Simulation summary

fcc cobalt; DFT-LDA; average DOS within approximately ±0.2 eV of the Fermi level: 1.178 states/eV per atom; ⟨vF⟩: 3.754 10⁵ m/s; spin polarization ratio near the Fermi energy: -68.88 %; maximum site-projected spin moment: 1.591 Bohr magnetons [experiment: Co (cubic close-packed (fcc), nanocrystalline, Fm-3m): ordered moment = 1.8 μB (film, 21.6 nm, for Co, 300 K, SQUID magnetometry)]
lithium aluminate (space group P4_12_12), V_Al⁰ defect, 32-atom cell; DFT (PBEsol); total spin moment ms of the cell: 3 Bohr magnetons; maximum site-projected spin moment: 0.509 Bohr magnetons
(1 0 0) Cu3Ni2 surface (space group C2/m), 7.2 Å film; DFT-LDA (remark: doubtful: it includes the strain energy of another functional's geometry); surface energy σ: 2.6 J m⁻²
(1 1 0) cubic aluminum antimonide surface, 4.4 Å film; r2SCAN+D3(BJ); E_vac − E_VBM: 5.4 eV [experiment: ionisation energy = 5.22 eV ((110) face)]
(0 0 1) rutile-type ruthenium dioxide surface, 4.7 Å film; DFT (PBEsol); work function Φ: 4.6 eV [experiment: RuO2 (P42/mnm): work function = 5 eV (approximate, electrode)]
HgCdS2 (space group R3m); Stillinger-Weber (force field); atomic volume: 25 Å3/atom
HfMoN2 (space group P-6m2), neutral C interstitial, 36-atom cell, from the pure elements; SevenNet-l3i5 (machine-learned potential); energy of formation: 2.6 eV
LaRu4P12 (space group Im-3), Ir substituting for Ru, 1 in 8; SCAN (remark: doubtful: it includes the strain energy of another functional's geometry); substitution energy: -1.2 eV
SnGeO4 (space group P21/c), (001) surface, 7.4 Å film; DFT (PBEsol); electron affinity: 6.5 eV
potassium tetrachloroferrate(III) (space group P2_1/c); r2SCAN meta-GGA; maximum site-projected spin moment: 3.906 Bohr magnetons
Ga2TeSe (space group P-3m1), atomically thin sheet, 3 layers; PBE+D3(BJ); theoretical energy band gap: 0.8 eV [experiment: GaTe0.5Se0.5 (alloy, monoclinic, C2/m): band gap = 1.8 eV (nanostructure, photoluminescence)]
Sn2VNbO8 (space group Immm); SevenNet-0 (machine-learned potential); Debye temperature from elastic constants: 470.9 K
(11-20) Cd2AuAgSb2 surface (space group R3m), 7.1 Å film; DFT (PBE); surface energy σ: 0.5 J m⁻²
(11-20) Zn2SeTe surface (space group P3m1), 10.3 Å film; HSEsol; theoretical energy band gap: 2.5 eV [experiment: bulk ZnSe0.5Te0.5 (alloy, F-43m): band gap = 2.3 eV]
GaAl3As4 (space group P-43m), Ga_i⁰ defect, 32-atom cell, from the pure elements; r2SCAN meta-GGA (remark: doubtful: it includes the strain energy of another functional's geometry); energy of formation: 3.4 eV
omeiite (OsAs2) (space group Pnnm), C_As defect, 1 in 16; revTPSS (remark: doubtful: it includes the strain energy of another functional's geometry); substitution energy: 3.8 eV